We ran SevenNet-l3i5 (machine-learned potential) on klockmannite CuSe in P63/mmc (at 2.5 GPa) and found that its volume is 20 Å³/atom. Measurements on CuSe (P63/mmc) at ambient pressure find a volume of 19.31 Å³/atom (diffraction).
When SrSeO₄ in F-43m is calculated with DFT (PBE), the formation energy is -1.4 eV/atom. When SrSeO4 (P21/c) is measured, the formation enthalpy is -1143 kJ/mol (298 K).
When Ta₃C₂ in P6₃/mmc is calculated with MACE-MPA-0 (machine-learned potential), the volume is 13 Å³/atom.
We ran PET-OMat-S (machine-learned potential) on Ti₃CoPd₂Ge₃ in Amm2 (+2.25% shear strain between [010] and [001]) and found that its energy relative to the unstrained cell is 1.433 meV/atom and its shear stress is 1.357 GPa.
When a two-dimensional structure of ordered W₀.₅Mo₀.₅Se₂ (+1% biaxial strain in its plane) is calculated with DFT (PBE), the electron affinity is 3.9 eV.
We ran PET-MAD-S 1.6 (machine-learned potential) on In₃Ga₅N₄As₄ in P3m1 (+1.5% uniaxial strain along [1-100]) and found that its volume is 18 Å³/atom.
When InBAlN₃ in P2₁ is calculated with DFT (PBEsol), the lattice constant a is 5.317 Å, the lattice constant b is 4.837 Å, the lattice constant c is 5.321 Å, the density is 5.445 g/cm³, the mean distance to the nearest neighbour is 1.731 Å and the β of the conventional cell is 119.8 °.
When FePdSi₄ in R-3m (-1.5% biaxial strain in the (0001) plane) is calculated with DFT (PBEsol), the volume is 14 Å³/atom.